Simulation summary

tetragonal FeRuSi4 in #123 by AM05 → average volume per atom 14 Å^3/atom
PbZnSSe in P3m1, -3% uniaxial strain along [0001] by DFT (LDA) (remark: doubtful: the gap is so narrow that the bands may be crossed or inverted) → theoretical energy gap 0.1 eV
hexagonal ZrBr3 in #193, ε_biax = +1.6% in the (11-20) plane by r²SCAN+D3(BJ) (remark: doubtful) → DOS near EF (about ±0.2 eV) 0.312 states/eV per atom
SnSi3O8 in P3m1 by revTPSS → CBM effective mass 0.77 m0
cubic TaBiBa2O6 by HSE06@PBE → theoretical energy gap 3.9 eV; vs measured: TaBiBa2O6 (R-3): band gap = 3.2 eV (film, 40 nm, optical absorption)
orthorhombic Sn3SrBa2O9 in #65 by rigid-ion Morse (force field) (remark: without LO-TO splitting) → highest-frequency Γ mode without LO–TO splitting 758 1/cm
rhombohedral AlLa2ScO6 in #146 by HSE03 → theoretical Eg (direct) 5.337 eV
tetragonal Sc2YLaO6 in #123 by MACE-MPA-0 (machine-learned potential) (remark: without LO-TO splitting) → highest-frequency Γ mode without LO–TO splitting 796 1/cm